First-principles data

Crystal  Space group  System  Method  Remark  Result  measured
Lu  P63/mmc  pressure: 8 GPa  r²SCAN  -  DOS near EF (about ±0.2 eV) 1.428 states/eV per atom; directionally averaged bare plasma frequency 4.842 eV; ħω_p,ab 4.036 eV; bare c-axis plasma frequency ωp,c 6.145 eV; direction-averaged ρλ 8.880 10⁻¹⁶ Ω m²; ρλ figure of merit for basal-plane transport 13.11 10⁻¹⁶ Ω m²  -
rutile SnO2  P42/mnm  -  TPSS  -  directionally averaged hole effective mass (harmonic mean) 1.408 m0  -
Nb2HfC  P63/mmc  -  PET-MAD-S 1.6 (machine-learned potential)  -  mean atomic volume 16 Å³ per atom  -
rock-salt BaS  -  (001) in-plane biaxial strain of +1%  PBE+D3(BJ)+SOC  -  theoretical energy gap 2.1 eV  unstrained BaS (Fm-3m): band gap = 4.0 eV
CdSe  Fm-3m  -  rSCAN  -  formation enthalpy -0.6 eV/atom  CdSe (P63mc): formation enthalpy = -0.7048 eV/atom
RbS3Cl  R3m  -  GGA-PBEsol  without LO-TO splitting  ω_max(Γ) 527 1/cm  -
L10 NiCu  P4/mmm  -  GGA-PBEsol  -  a 2.466 angstrom; c 3.551 angstrom; mass density 9.402 g/cm^3; average nearest-neighbor distance 2.466 angstrom  -
CaCu5-type LaCu5  -  -  AM05  -  mean atomic volume 15 Å³ per atom  -
rock-salt ZrC  Fm-3m  at 4 GPa  GGA-PBEsol  -  DOS near EF (about ±0.2 eV) 0.152 states/eV per atom; average Fermi velocity 5.601 10⁵ m/s; directionally averaged bare plasma frequency 3.233 eV; direction-averaged ρλ 30.38 10⁻¹⁶ Ω m²  -
B2NP  P-4m2  -  PET-MAD-S 1.6+D3(BJ) (machine-learned potential)  -  mean atomic volume 9 Å³ per atom  -
AlB2-type TiB2  P6/mmm  -1.2% [1-100] uniaxial strain  r²SCAN  -  bulk resistivity at room temperature 6 μΩ-cm  unstrained TiB2 (P6/mmm): resistivity = 6.6 μΩ cm (single crystal, 298 K, four-point ac impedance)
L11 PtCu  R-3m  +4.5% [0001] uniaxial strain  GGA-PBEsol  -  mean atomic volume 14 Å³ per atom  -
AlWCN  P3m1  -  r²SCAN  -  ρλ figure of merit for basal-plane transport 22.68 10⁻¹⁶ Ω m²; out-of-plane (c-axis) ρλ product 28.33 10⁻¹⁶ Ω m²  -
CaNiF3 (calcium nickel fluoride)  Pm-3m  -  GGA-PBEsol  without LO-TO splitting  ω_max(Γ) 452 1/cm  -
Ca-Ni compound CaNi2  Fd-3m  lattice parameters set to CaPd2 values  r²SCAN  -  magnetic moment 0.2 μB per atom  -
HfTiC2  I41/amd  -  r²SCAN  -  mean atomic volume 11 Å³ per atom  -
ordered Zn0.25Cd0.75Se  Cm  -  Stillinger-Weber (force field)  -  Hill shear modulus 31.60 GPa; VRH-averaged elastic modulus E 80.10 GPa; maximum zone-centre vibrational frequency of the computational cell 303.2 1/cm; enthalpy of mixing ΔH_mix from the P63mc end members CdSe and ZnSe 13.33 meV atom⁻¹; Poisson's ratio νH in the Hill approximation 0.268; polycrystalline longitudinal elastic wave velocity vl 4.197 km/s  -
L12 TiPd3  -  lattice parameters set to TiZn3 values  r²SCAN  -  lowest q = 0 optical phonon frequency ν_opt (minus sign if imaginary) 142.5 1/cm  -
B2 MgAg  -  (001) in-plane biaxial strain of +3%  LDA  doubtful: the k-mesh, or the interpolation on it, may be too coarse; without LO-TO splitting  ω_max(Γ) 215 1/cm  -
c-BP  -  pressure: 10 GPa  GGA-PBE  -  theoretical energy gap 1.2 eV  BP (adamantine, F-43m) at ambient pressure: band gap = 2.0 eV (300 K)
ordered In0.5Al0.5N  P3m1  (0001) in-plane biaxial strain of -1.6%  SevenNet-l3i5 (machine-learned potential)  -  mean atomic volume 13 Å³ per atom  -
rorisite (CaFCl)  P4/nmm  pressure: 2 GPa  r2SCAN0  -  theoretical energy gap 8.3 eV  -
rock-salt YSe  -  -  LDA  -  mean atomic volume 23 Å³ per atom  volume = 23.19 Å³/atom (diffraction)
antifluorite Li2Se  -  -  PET-OMAD-S (machine-learned potential)  -  Hill shear modulus 23.86 GPa; VRH-averaged elastic modulus E 57.94 GPa; elastic stiffness constant C11 63.39 GPa; elastic stiffness constant C12 18.98 GPa; elastic stiffness constant C44 25.03 GPa; Poisson's ratio νH in the Hill approximation 0.214  -